Relaxed structures from a DFT study of InGaZnO4 (R3m) with Re on 11.1% of the In sites (1.4×10²¹ cm⁻³); crystal with Ga and Zn in separate layers, periodic array of neutral dopants, at the undoped r2SCAN lattice

They can include metastable forms, forms that only their symmetry keeps from distorting, and reference structures, such as a clean host or a free molecule. Many lattices were held, and may come from another functional.

A doped cell (9 Ga, 8 In, 36 O, 1 Re and 9 Zn atoms, net moment 3 μB), relaxed in r2SCAN on the undoped crystal's lattice:
63
Lattice="-4.966 8.6013 0 9.932 0 0 4.966 -0.9557 -8.5883" pbc="T T T"
O 11.587 0.97 -8.054
O 4.942 6.693 -8.071
O 8.299 6.693 -8.071
O 4.964 0.943 -8.034
O 8.278 0.943 -8.034
O 3.31 3.827 -8.044
O 6.621 3.831 -8.036
O 9.931 3.827 -8.045
O 1.655 6.707 -8.022
O 6.621 7.643 -6.164
Ga 11.587 0.943 -6.09
Ga 4.961 0.953 -6.058
Ga 8.281 0.953 -6.058
O 6.621 1.914 -6.07
O 9.945 1.908 -6.05
Ga 3.306 3.828 -6.07
Ga 6.621 3.833 -6.06
Ga 9.935 3.828 -6.07
O 1.655 4.782 -6.097
O 4.962 4.8 -6.051
O 8.279 4.8 -6.051
Ga 1.655 6.691 -6.059
Ga 4.974 6.699 -6.096
Ga 8.267 6.699 -6.095
O 3.296 1.908 -6.049
O -0.016 7.637 -6.033
O 3.326 7.637 -6.032
O 1.655 0.829 -4.083
O 4.957 0.956 -4.091
O 8.284 0.956 -4.092
O 0.007 3.829 -4.114
O 3.302 3.829 -4.114
O 6.621 3.836 -4.093
O 1.654 6.682 -4.108
O -1.77 6.754 -4.078
O 5.079 6.754 -4.078
In 3.311 1.923 -3.052
In 9.93 1.923 -3.052
In 0.006 7.647 -3.052
In 3.303 7.647 -3.053
In 6.62 1.915 -3.024
In 1.654 4.778 -3.029
In 4.961 4.777 -3.049
In 8.28 4.777 -3.049
Re 6.62 7.646 -3.039
O 3.2 -0.058 -2.025
O 10.041 -0.058 -2.025
O 6.621 -0.003 -1.981
O 1.655 2.848 -1.987
O 4.958 2.873 -1.98
O 8.282 2.873 -1.98
O -0.018 5.745 -2
O 3.327 5.745 -2.001
O 6.62 5.865 -2.01
Zn 0.016 0 -0.029
Zn 3.293 0 -0.029
Zn 6.621 0.003 -0.011
Zn 1.655 2.867 -0.005
Zn 4.961 2.87 -0.013
Zn 8.28 2.87 -0.013
Zn -0.002 5.735 -0.028
Zn 3.312 5.736 -0.029
Zn -3.311 5.754 0

A doped cell at another concentration (Ga4In3ReZn4O16), relaxed in r2SCAN on the undoped crystal's lattice:
{"group": "R3m", "cell": {"a": 6.621, "c": 25.765}, "sites": [["Ga", "3a", 0, 0, 0.5672], ["Ga", "9b", 0.0015, 0.5007, 0.569], ["In", "9b", 0.0011, 0.5005, 0.785], ["O", "3a", 0, 0, 0.0769], ["O", "3a", 0, 0, 0.4922], ["O", "3a", 0, 0, 0.643], ["O", "3a", 0, 0, 0.9072], ["O", "9b", 0.0038, 0.5019, 0.9], ["O", "9b", 0.0221, 0.511, 0.4915], ["O", "9b", 0.1692, 0.3384, 0.9794], ["O", "9b", 0.1754, 0.3508, 0.4116], ["Re", "3a", 0, 0, 0.7841], ["Zn", "3a", 0, 0, 0.0001], ["Zn", "9b", 0.1685, 0.337, 0.3348]]}

A doped cell at another concentration (4 Ga, 3 In, 16 O, 1 Re and 4 Zn atoms, net moment 2.7 μB), relaxed in r2SCAN on the undoped crystal's lattice:
28
Lattice="-3.3106 5.7342 0 6.6213 0 0 0 -3.8228 -8.5883" pbc="T T T"
O 3.311 -1.876 -8.071
O 1.677 0.949 -8.072
O -1.675 0.951 -8.073
O -0.002 -1.907 -7.985
O 0.001 1.921 -6.187
Ga 3.31 -1.911 -6.089
Ga -1.645 0.968 -6.092
Ga 1.648 0.967 -6.089
Ga -0.002 -1.906 -6.028
O 1.67 -0.939 -6.005
O 4.949 -0.937 -6.003
O 3.312 1.897 -6.004
O -1.544 1.028 -4.079
O 1.547 1.024 -4.078
O -0.001 3.707 -4.077
O 3.306 3.827 -4.068
In 1.661 -0.945 -3.051
In 4.961 -0.944 -3.053
In 3.312 1.913 -3.053
Re 0.001 1.919 -3.035
O 3.317 0.012 -2.009
O 0.002 0.115 -2.018
O -1.561 2.822 -2.018
O 1.56 2.819 -2.017
Zn 0 0.027 -0.032
Zn 3.313 0.011 -0.014
Zn -1.635 2.863 -0.031
Zn 1.634 2.862 -0.028
